Cs3In4Ga5 (I-4m2); hybrid DFT (HSE06); computed band-gap energy 0.41 eV
Pa3Ru3Ga8 (Immm); DFT (r2SCAN); computed band-gap energy 0.00 eV
Hg4SbCl5 (P1); r2SCAN+rVV10; computed band-gap energy 1.37 eV
NiNa2F6 (P321, #150); DFT (r2SCAN); computed band-gap energy 2.47 eV
AsTeI (P3m1, #156); evGW0; computed band-gap energy 1.31 eV
Bi3LaS6 (Pmn2_1, #31); hybrid DFT (HSE06); computed band-gap energy 2.11 eV
PbLaYO2 (C2/m); r2SCAN+rVV10; computed band-gap energy 0.00 eV
SrBaLi2F6 (Fm-3m, #225); DD-r2SCANH with spin-orbit coupling; computed band-gap energy 12.00 eV
HgCsBr3 (Pmm2, #25); hybrid DFT (HSE06); computed band-gap energy 2.60 eV [lab value: HgCsBr3 (trigonal noncentrosymmetric, P32): band gap 3.0 eV (powder, UV-vis diffuse reflectance)]
AcCs5Te8 (I-4, #82); hybrid DFT (HSE06); computed band-gap energy 1.36 eV
UBaO2F4 (P-1, #2); DFT (r2SCAN); computed band-gap energy 2.88 eV
Ag2Ca3NaSb3 (Amm2, #38); hybrid DFT (HSE06); computed band-gap energy 0.83 eV
GeNF (Pca2_1, #29); hybrid DFT (HSE06); computed band-gap energy 4.69 eV
Al2Ga3Ba (I4/mmm, #139); DFT (r2SCAN); computed band-gap energy 0.00 eV
HgCaO2 (R-3m, #166); hybrid DFT (HSE06); computed band-gap energy 3.90 eV
GaYH (Cmcm, #63); DFT (r2SCAN); computed band-gap energy 0.00 eV
InCoO3 (R3c, #161); r2SCAN+U; computed band-gap energy 1.85 eV
Zn3PoBr4 (Cm, #8); hybrid DFT (HSE06); computed band-gap energy 1.72 eV
LiNa3K2Sb2 (R3m, #160); hybrid DFT (HSE06); computed band-gap energy 1.59 eV
SnHfO4 (P2_12_12, #18); hybrid DFT (HSE06); computed band-gap energy 4.91 eV
TiNaON (Pmmn, #59); evGW0; computed band-gap energy 1.88 eV
RbGeIO6 (P312, #149); hybrid DFT (HSE06); computed band-gap energy 4.61 eV
In3Mg2Sb4Cl (I-4m2, #119); hybrid DFT (HSE06); computed band-gap energy 0.61 eV
Bi2RbF7 (C2/m, #12); DFT (r2SCAN); computed band-gap energy 4.73 eV
Th2N2Se (P-3m1, #164); DFT (r2SCAN); computed band-gap energy 1.68 eV
MgNa2SiS4 (I-4, #82); DD-r2SCANH; computed band-gap energy 5.74 eV
TaMo2S6 (Cm); DFT (r2SCAN); computed band-gap energy 0.00 eV
YHSe (P6_3/mmc, #194); hybrid DFT (HSE06); computed band-gap energy 2.72 eV
K2LiCaAu (P21/m); DFT (r2SCAN); computed band-gap energy 0.00 eV
defect chalcopyrite CdGa2Te4 (I-4); DD-r2SCANH with spin-orbit coupling; computed band-gap energy 1.88 eV
AlNaS2 (R-3m, #166); r2SCAN+rVV10; computed band-gap energy 3.10 eV
SmSI (R-3m); hybrid DFT (HSE06) (remark: 4f levels left out); computed band-gap energy 3.24 eV